Computed values

r2SCAN predicts that SrSnV₂O₈ (strontium tin vanadium oxide) (space group #164) has a volume per atom of 15.4 Å3/atom.
r2SCAN gives As1 Ga5 N2 Sb2 (space group #8) a volume per atom of 19.4 Å3/atom.
HSE06 predicts that Ta₃RuVN₅ (tantalum ruthenium vanadium nitride) (space group #156) has a volume per atom of 10.2 Å3/atom.
rev-vdW-DF2 gives AuAlS₂ (gold aluminum sulfide) (space group #166) a volume per atom of 19.5 Å3/atom.
PBEsol predicts that intermetallic Mg₃Ir₂RhGa₃ (space group #189) has a volume per atom of 15.3 Å3/atom.
PET-OMat-S (machine-learned potential) predicts that ordered In₀.₆Al₀.₄P₀.₆Sb₀.₄ (space group #160) has a volume per atom of 27.8 Å3/atom.
r²SCAN+SOC predicts that CaAg3Si (space group I4mm) has a volume per atom of 20.5 Å3/atom.
r2SCAN gives LaYTa₂O₈ (lanthanum yttrium tantalum oxide) (space group #5) a volume per atom of 13.0 Å3/atom.
r2SCAN gives Ge1 S2 Sr1 (space group #166) a volume per atom of 23.9 Å3/atom.
PBEsol predicts that InGaAl2N3As (space group Pm) has a volume per atom of 14.2 Å3/atom.
HSE06 predicts that Pb5SnTe6 (space group P-3m1) has a volume per atom of 34.2 Å3/atom.
vdW-DF3-opt1 predicts that intermetallic HfRhPtAl (space group #119) has a volume per atom of 15.6 Å3/atom.
HISS predicts that Al1 Ge2 Sb1 (space group #122) (+0.8% (001) biaxial strain) has a volume per atom of 26.3 Å3/atom.
PBEsol predicts that SrTiGe (space group P4/nmm) has a volume per atom of 26.5 Å3/atom.
PET-OMat-S (machine-learned potential) predicts that intermetallic Ti₂CuAl₉ (space group #164) has a volume per atom of 15.7 Å3/atom.
LDA gives ordered Ge₀.₂₅Si₀.₇₅ (space group #160) a volume per atom of 20.5 Å3/atom.
HISS predicts that CaEuSn4 (space group P2/m) (remark: doubtful: it relaxed to a cell whose proportions differ from the given one's by over 8%) has a volume per atom of 31.3 Å3/atom.
PBEsol gives C2 Nb1 Si1 W2 (space group #8) a volume per atom of 12.3 Å3/atom.
MACE-MPA-0 (machine-learned potential) predicts that MgCl₂ (magnesium chloride) (space group #136) has a volume per atom of 22.5 Å3/atom. Experiment gives MgCl2 (P-3m1) a volume of 22.68 Å³/atom (diffraction).
AM05 gives NiAs-type MgTe (+0.5% (0001) biaxial strain) a volume per atom of 26.1 Å3/atom. Measurements on unstrained MgTe (P63mc) find a volume of 32.42 Å³/atom (diffraction).
rVV10 gives TeSbI (space group P3m1) a volume per atom of 37.3 Å3/atom. Measurements on TeSbI (C2/m) find a volume of 34.63 Å³/atom (diffraction).
HISS+SOC predicts that Al4 Ga1 N2 P3 (space group #119) (+0.8% (001) biaxial strain) has a volume per atom of 15.6 Å3/atom.
TM gives IrB₄ (iridium boride) (space group #166) a volume per atom of 8.2 Å3/atom.
MS2 gives ordered KCd₀.₅Zn₀.₅P (space group #187) a volume per atom of 26.1 Å3/atom.